Simulation summary

When Pd8 Te2 Tl1 (C2/m) is calculated with r2SCAN meta-GGA, the bulk modulus K is 117 GPa.
When Co1 Zn3 (I4/mmm) is calculated with r2SCAN meta-GGA, the bulk modulus K is 131 GPa.
When Ga1 Hf3 N2 (P6₃/mmc) is calculated with GGA-PBEsol, the shear modulus μ is 126 GPa and the Young's modulus E is 311 GPa.
We ran HSE06, as a correction to r2SCAN+rVV10 on a (001)-oriented F5 Mg1 Mn1 surface (C2/c) (remark: the crystal distorts in a learned potential) and found that its ionisation potential at the HSE06 level is 9.22 eV and its HSE06 electron affinity of the most stable surface is 6.14 eV.
When monoclinic NiWO₄ is calculated with an estimate of the branch point (r2SCAN+U+rVV10) (remark: by a rule for s and p bands), the branch-point energy relative to the valence band maximum is 1.46 eV.
We ran r2SCAN meta-GGA on Al1 Bi1 O6 Te1 (P3̄1c) and found that its EST (electron) is 0.63 eV and its electron polaron level below the CBM is 2.00 eV.
We ran HSE06+D3 on CdAlSbTe (Pmm2) and found that its formation energy from the elements is -0.26 eV/atom.
When α-MnS (Fm3̄m) is calculated with r2SCAN+rVV10, the average volume per atom is 17.0 Å³/atom. In the lab, it shows a volume of 17.82 Å³/atom (diffraction).
We ran r2SCAN+rVV10 on Pt2 Sc7 Te2 (Imm2) and found that its calculated VBM–CBM gap is 0.00 eV.
When the (110) surface of BaSr3Ti4O12 (I4mm) is calculated with r2SCAN meta-GGA, the surface energy per unit area is 1.30 J/m^2.
We ran r2SCAN+rVV10 on zinc-blende BeSe (F-43m) and found that its bulk modulus K is 81 GPa. Experimentally, it has a bulk modulus of 92.2 GPa.
When Ga7 Ni3 (Im3̄m) is calculated with r2SCAN meta-GGA, the theoretical density is 7.54 g cm⁻³, the decomposition energy ΔEd (compound minus competing phases) is 30 meV per atom, the cohesive energy is 3.69 eV/atom and the N(EF) is 0.21 per eV per atom.
When ordered Hf₀.₂₅Zr₀.₇₅N (R3̄m) (element: N, hole: whole) is calculated with r2SCAN, with a whole hole, the energy of the first inflection in the nitrogen K-edge XANES in the full core-hole (FCH) approximation is 397.6 eV, the N K-edge first-peak energy with a full core hole is 400.3 eV, the absorption cross-section at the first N K-edge peak with a full core hole is 1.508 Mb and the N K-edge XANES main peak position with a full core hole is 400.3 eV.
When a (110)-oriented Cu3 Si1 Y2 surface (Pmm2) is calculated with r2SCAN meta-GGA, the surface energy per unit area is 1.30 J/m^2.
We ran r2SCAN meta-GGA on a (101)-oriented Sc1 Si1 W1 surface (Pnma) and found that its surface energy per unit area is 2.02 J/m^2.
We ran HSE06 hybrid DFT on Mo1 O6 Sr2 Zn1 (I4/m) and found that its calculated VBM–CBM gap is 3.63 eV. In experiments on Mo1 O6 Sr2 Zn1 (I4/m), the band gap is 2.7 eV (powder, diffuse reflectance).